Computed values

Cu1 Pd1 (space group R3̄m) by PBEsol → volume 13.0 Å³/atom; vs measured: Cu1 Pd1 (Pm-3m): volume = 13.34 Å³/atom (diffraction)
As1 K1 Mg3 O3 Zn1 (space group Amm2) by WC → volume 17.3 Å³/atom
TiNbInC (space group P-6m2) by PET-MAD-S 1.6 (machine-learned potential) → volume 15.3 Å³/atom
Ta (space group Im-3m) by PBEsol → volume 17.7 Å³/atom; vs measured: volume = 18.01 Å³/atom (diffraction)
Al1 Cu1 (space group R3̄m) by PBEsol → volume 13.4 Å³/atom; vs measured: Al1 Cu1 (C2/m): volume = 14.03 Å³/atom (diffraction)
hexagonal LiO (space group P63/mmc) by PBE → volume 8.3 Å³/atom; vs measured: volume = 8.47 Å³/atom (diffraction)
Ca1 Cd1 O6 Sn2 (space group R3) by PBEsol → volume 13.6 Å³/atom
Mg5Pb (space group P-62m) by PET-MAD-S 1.6 (machine-learned potential) → volume 23.5 Å³/atom
B1 Fe1 Ni1 (space group Ima2) by SevenNet-0 (machine-learned potential) → volume 8.8 Å³/atom
L10 MnGa (space group P4/mmm) by PBE → volume 13.5 Å³/atom
Cr1 Te3 V1 (space group R3̄) by PET-OMat-S (machine-learned potential) → volume 24.7 Å³/atom
Cu1 Ni1 (space group P6̄m2) by PBEsol → volume 10.8 Å³/atom
Cs2 F6 Na1 Sc1 (space group P4/mmm) by PBE → volume 18.5 Å³/atom
Fe1 Ni3 (space group Fm3̄m) by WC → volume 10.8 Å³/atom; vs measured: Fe1 Ni3 (Pm-3m): volume = 11.14 Å³/atom (diffraction)
Ge3C (space group P-6m2) by MACE-MPA-0 (machine-learned potential) → volume 18.3 Å³/atom
TaWMo (space group Fmm2) by PBEsol → volume 16.1 Å³/atom
Cd1 P1 Se3 (space group R3̄) by rVV10 → volume 25.4 Å³/atom
Cd2 Hg1 Se1 Te2 (space group P3m1) by Stillinger-Weber (force field) → volume 31.7 Å³/atom
NaLaSn2O6 (space group I-42m) by PBEsol → volume 12.9 Å³/atom
Ga2 N1 P1 (space group R3m) by PET-OMat-S (machine-learned potential) → volume 16.1 Å³/atom
O8 Si3 Ti1 (space group Immm) by r2SCAN → volume 8.5 Å³/atom
GaSb-I by LDA → volume 27.6 Å³/atom
Ta1 W6 (space group Fmmm) by PBEsol → volume 15.9 Å³/atom
Li1 Sc1 (space group P4/mmm) by PBEsol → volume 21.3 Å³/atom
double perovskite K₂AgSbCl₆ by PET-MAD-S 1.6+D3(BJ) (machine-learned potential) → volume 29.0 Å³/atom
Ca1 Cd2 Sb2 (space group C2/m) by PBE → volume 29.5 Å³/atom; vs measured: Ca1 Cd2 Sb2 (P-3m1): volume = 28.44 Å³/atom (diffraction)
Hg1 Mg2 Se1 Te3 Zn1 (space group Aem2) by PBE → volume 31.9 Å³/atom
Al1 N2 Sc1 (space group C2/m) by PET-OMAD-S (machine-learned potential) → volume 9.8 Å³/atom
PbCdTe2 (space group R-3m) by MACE-MPA-0 (machine-learned potential) → volume 31.9 Å³/atom
O4 Sn1 Ti1 (space group I4₁/a) by SevenNet-l3i5 (machine-learned potential) → volume 11.1 Å³/atom
zincblende CdS (space group F4̄3m) by LDA → volume 24.1 Å³/atom; vs measured: volume = 24.81 Å³/atom (diffraction)
Cu1 S2 Zn1 (space group P3m1) by PBE → volume 18.9 Å³/atom